- NaBaHgAs (No. 216): GGA-PBEsol bulk modulus 34 GPa
- ZnZr3 (No. 187): GGA-PBEsol resistivity times mean free path, ρλ (in the basal plane) 10.96 10⁻¹⁶ Ω m², resistivity times mean free path, ρλ (along c) 20.10 10⁻¹⁶ Ω m²
- VSnS2Se2 (No. 164): PBEsol+DMFT largest lasting moment of a d shell in the paramagnet 0.935 μB, largest instantaneous moment of a d shell 1.989 μB, mass enhancement of the quasiparticles 1.920
- MgTe (No. 160), +0.5% biaxial strain in the (0001) plane: GGA-PBEsol lowest optical phonon at the zone centre (negative if imaginary) 33.72 cm⁻¹, mean lattice thermal conductivity at 300 K 8.058 W/(m K), lattice thermal conductivity across the c axis at 300 K 8.122 W/(m K), lattice thermal conductivity along the c axis at 300 K 7.930 W/(m K), mean lattice thermal conductivity at 300 K with a single isotope of each element 8.278 W/(m K)
- Ta5Rh (C2/m): HISS density of states within about 0.2 eV of the Fermi level 0.447 states/eV per atom
- δ1-MoN: GGA-PBEsol volume 9.9 Å³ per atom [lab value: MoN (P63mc): volume = 10.01 Å³/atom (diffraction)]
- IrSF (No. 156), at 4 GPa: vdW-DF-C09 (remark: without LO-TO splitting) top optical phonon 476 cm⁻¹
- SrCuAs (No. 194): TM volume 21.7 Å³ per atom
- Ga4BAs5 (No. 160), +1% uniaxial strain along [11-20], other dimensions held: GFN1-xTB (tight binding) energy relative to the unstrained cell 0.724 meV/atom, uniaxial stress, positive in tension 1.058 GPa
- Hf2TiN2 (No. 166), +1.12% shear strain between [0001] and [1-100]: PET-OMAD-S (machine-learned potential) lowest optical phonon at the zone centre (negative if imaginary) 89.74 cm⁻¹
- Sn2SiGe3 (P3m1): GGA-PBEsol elastic constant C33 120.8 GPa, elastic constant C44 32.55 GPa, Poisson's ratio (Hill average) 0.252, Vickers hardness (empirical estimate) 5.307 GPa, longitudinal speed of sound in a polycrystal 4.546 km/s, transverse speed of sound in a polycrystal 2.618 km/s
- InGa4N5 (I-4m2): SOGGA11-X calculated smallest direct gap 4.106 eV [lab value: InGa4N5 (alloy, P63mc): band gap = 2.66 eV (film, 45 nm, band-edge photoluminescence peak)]